Calculated properties

According to r2SCAN, LiMnTe2 in I41/amd has a maximum atomic magnetic moment μ_max of 4.14 Bohr magnetons, a μ_0M_s of 0.48 T, a modulus of the electron spin polarization P(EF) of 100 % and an energy gain of the FM state over the most stable alternative spin configuration of 37.1 meV per magnetic atom.
At the r²SCAN+rVV10 level, CrAsTe3 in No. 26 shows a ΔHf of -0.24 eV/atom.
At the r2SCAN level, LaCoAs2 in No. 129 (ISPIN = 1) shows a calculated density of 7.24 g/cm^3, an energy of cohesion of 4.49 eV/atom and a DOS at the Fermi level of 0.736 per eV per atom.
At the HSEsol level, Cs2AlH3 in No. 186 shows a magnetic moment per atom of 0.00 μB/atom.
According to PBE, ScZrF6 in No. 225 has a calculated bandgap energy of 0.00 eV.
According to PBE, Ca6Pt3Ge in No. 186 has a calculated density of 5.94 g/cm^3, an energy above the lowest-energy combination of other phases of 84 meV per atom, an energy of cohesion of 3.90 eV/atom and a DOS at the Fermi level of 0.45 per eV per atom.
According to HSE06, K2Pd3Se4 in No. 70 has a calculated smallest direct band-gap energy Eg,dir of 1.62 eV.
At the PBE level, Ti2V3N2H4 in No. 139 shows a magnetic moment per atom of 0.00 μB/atom.
According to PBE, K2Cd2O3 in P21/c has a volume of 19.0 Å3/atom. Experiment gives it a volume of 18.24 Å³/atom (diffraction).
According to r²SCAN+U, Mn2Mo3O8 in R3m has a magnetic moment per atom of 0.00 μB/atom.
At the PBE level, Fe3AlO6 in No. 146 shows a volume of 9.8 Å3/atom.
According to r²SCAN+U, CeAl2PuO6 in No. 121 has a ΔHf of -3.60 eV/atom.
According to r2SCAN, Cu3ScSe3 in P-31m has a volume of 18.4 Å3/atom.
At the r2SCAN level, Li5Fe2N4 in No. 5 shows a maximum atomic magnetic moment μ_max of 3.14 Bohr magnetons, a μ_0M_s of 0.11 T, a modulus of the electron spin polarization P(EF) of 89 % and an energy gain of the FM state over the most stable alternative spin configuration of -543 meV per magnetic atom.
According to r2SCAN, A15 Ta3Si in Pm-3n has a volume of 16.6 Å3/atom.
According to PBE, W2Fe3Ni in No. 194 has a magnetic moment per atom of 0.00 μB/atom.
According to r²SCAN+rVV10, LiGaSe2 in I-42d has a magnetic moment per atom of 0.00 μB/atom.
According to r2SCAN, pyrochlore-type PbTcO3 has a calculated density of 8.41 g/cm^3, an energy of cohesion of 5.00 eV/atom and a DOS at the Fermi level of 0.20 per eV per atom.
According to r2SCAN, K3N2O2(N3) in P-1 has a magnetic moment per atom of 0.00 μB/atom.
At the r2SCAN level, ZrIrB in No. 51 shows a magnetic moment per atom of 0.00 μB/atom.
At the r2SCAN level, YGaAl in P-6m2 shows a bulk modulus K of 74 GPa.
At the r2SCAN level, LiGa in P63/mmc shows a ΔHf of -0.25 eV/atom. As measured, LiGa (Fd-3m) has a formation enthalpy of -69 kJ/mol, or -0.36 eV per atom (by direct reaction calorimetry).
At the PBE level, CeNi3In2 in No. 191 shows a maximum atomic magnetic moment μ_max of 1.04 Bohr magnetons, a μ_0M_s of 0.04 T, a modulus of the electron spin polarization P(EF) of 24 % and an energy gain of the FM state over the most stable alternative spin configuration of 0.0 meV per magnetic atom.
At the r²SCAN+rVV10 level, FeTaSe3 in No. 12 shows a maximum atomic magnetic moment μ_max of 2.71 Bohr magnetons, a μ_0M_s of 0.00 T, a modulus of the electron spin polarization P(EF) of 0.0 % and an energy gain of the FM state over the most stable alternative spin configuration of -143 meV per magnetic atom.